Simulation summary

1. ZnTi4As4Se (I4/mmm), (001) surface, 5.1 Å film: rev-vdW-DF2 (remark: doubtful: it includes the strain energy of another functional's geometry) surface formation energy 0.71 J/m2
2. TiMoTe4 (P-6m2, hexagonal), neutral titanium vacancy (V_Ti), calculated in a cell of 24 atoms: rev-vdW-DF2 density of states N(E) averaged over approximately E_F ± 0.4 eV 0.385 states/eV per atom
3. PdTa2S3Se3, nanosheet: DFT-r2SCAN (remark: doubtful) WF 5.50 eV
4. alpha-HGaO2 (Pnma), (010) surface, 6.0 Å film: DFT (LDA) theoretical energy gap 2.88 eV [experiment: HGaO2 (Pnma): band gap 5.27 eV (film)]
5. LaNi2Ge2 (I4/mmm), (100) surface, 4.2 Å film: DFT-r2SCAN WF 3.93 eV
6. boron nitride (BN) (P-6m2, hexagonal): DFT-PBE theoretical energy gap 4.35 eV [experiment: optical gap 6.04 eV (deep-UV cryogenic micro-photoluminescence of the exciton)]
7. Ni3Al4 (C2/m, monoclinic): MEAM (force field) (remark: doubtful: it relaxed to a cell whose proportions differ from the given one's by over 8%) lowest zone-center optical phonon frequency (negative if imaginary) 163.9 1/cm
8. ordered Ge1.5Sn0.5SiN4 (R-3m, rhombohedral): PBE+D3(BJ) (remark: doubtful: it includes the strain energy of another functional's geometry) ΔE_mix vs. R-3m Ge3Si3N8 and R-3m Ge3Sn3N8 92.15 meV/atom
9. In2AlAs3(100) (Imm2, orthorhombic), slab thickness = 6.3 Å: DFT-PBEsol valence band maximum below the vacuum level 5.08 eV
10. PtS (P42/mmc), P substituting for S, 25% P: DFT-r2SCAN unit-cell edge length a 3.457 Å, c-axis lattice parameter 6.258 Å, average of the 4 shortest interatomic distances from the doping site 2.297 Å, volumetric strain based on volume per atom 0.132 %
11. ordered Cs1.5Rb1.5AuGe4 (Pmm2, orthorhombic): MACE-MPA-0 (machine-learned potential) shear modulus (VRH average) 8.55 GPa, Young's modulus (Voigt–Reuss–Hill average) 22.08 GPa, highest Gamma-point phonon wavenumber of the calculated cell 232.7 1/cm, ΔE_mix vs. Pmmn Rb3AuGe4 and Pmmn Cs3AuGe4 5.457 meV/atom, Poisson's ratio (Voigt–Reuss–Hill average) 0.291, polycrystalline longitudinal elastic wave velocity v_l 2.491 km s⁻¹
12. MoReS4 (Pmma, orthorhombic), nanosheet, number of layers: 1: PBE+D3(BJ) ΔE_f -0.60 eV/atom